Calculated properties

the YMgScSe4(001) surface (No. 74) (terminated by a half-occupied layer of Mg over Sc2Se4, from the bulk band edges) was studied in HSE, where its E_vac − E_CBM equals 4.23 eV. Within r²SCAN+rVV10, the 3R-molybdenum ditelluride(0001) surface (terminated by Te over Mo, from the bulk band edges) is found to have an E_vac − E_CBM of 3.96 eV. In experiments on MoTe2 (P63/mmc), the electron affinity is 4.14 eV (film, 5.6 nm, UPS valence edge combined with the Tauc gap). the BaAg2S2(0001) surface (No. 164) (terminated by Ag over S, from the bulk band edges) was studied in r²SCAN, where its E_vac − E_CBM equals 3.78 eV. Within HSE, the Ba3PtS2(103) surface (No. 71) (terminated by Ba3PtS2 over Ba3PtS2, from the bulk band edges) is found to have an E_vac − E_CBM of 1.92 eV. The (0001) surface of Ca4GeSi (R-3m) (ending in Ca over Si, from the bulk band edges) was studied in r²SCAN, where its E_vac − E_CBM equals 2.15 eV. the C10H8Br4CdN2(11-2) surface (No. 14) (terminated by Br (out of HBr2) over Cd, HBr2 and N, from the bulk band edges) was studied in r²SCAN+rVV10, where its E_vac − E_CBM equals 3.38 eV. the Sr2CaO3(10-12) surface (No. 164) (terminated by Sr2CaO3 over Sr2CaO3, from the bulk band edges) was studied in HSE, where its E_vac − E_CBM equals -0.18 eV. The (001) surface of As2O3 (P21) (ending in As over O, AsO and O, from the bulk band edges) was studied in r²SCAN+rVV10, where its E_vac − E_CBM equals 2.58 eV. Within HSE, the (001) surface of C4H16I4N2O2Pb (P21/c) (ending in H over HI, from the bulk band edges) is found to have an E_vac − E_CBM of 3.08 eV. the Ga2TiO5(011) surface (No. 63) (terminated by a half-occupied layer of O over GaTiO, from the bulk band edges) was studied in HSE, where its E_vac − E_CBM equals 3.40 eV. The (012) surface of C20H22CdN8O6 (P-1) (ending in H (out of CH) over H (out of CNH), C (out of C2N), H (out of CH), H, N (out of O2NH), H, C (out of CH), C, H (out of CH), H, O2H (out of O2NH), H, C (out of CH), CN (out of C2N), CN (out of CNH), CO, C, NH, C (out of CH) and CdC2H2, from the bulk band edges) was studied in r²SCAN+rVV10, where its E_vac − E_CBM equals 2.90 eV. Within r²SCAN, the Mg6HfS8(210) surface (No. 225) (terminated by Mg4S4 over Mg2HfS4, from the bulk band edges) is found to have an E_vac − E_CBM of 3.08 eV. the YWN3(110) surface (No. 15) (terminated by a half-occupied layer of N over Y, from the bulk band edges) was studied in HSE, where its E_vac − E_CBM equals 3.08 eV. Within HSE, a (110) slab of sperrylite (platinum diarsenide) (terminated by As over Pt2As2, from the bulk band edges) is found to have an E_vac − E_CBM of 4.55 eV. the perovskite YTiO3(100) surface (terminated by 2 O over Y, from the bulk band edges) was studied in HSE, where its E_vac − E_CBM equals 1.62 eV. Within r²SCAN, the (010) surface of Ca4GeN4 (P-1) (ending in Ca over Ca and N, from the bulk band edges) (remark: The ionisation energy lies outside the usual range, so it may be wrong) is found to have an E_vac − E_CBM of -0.26 eV.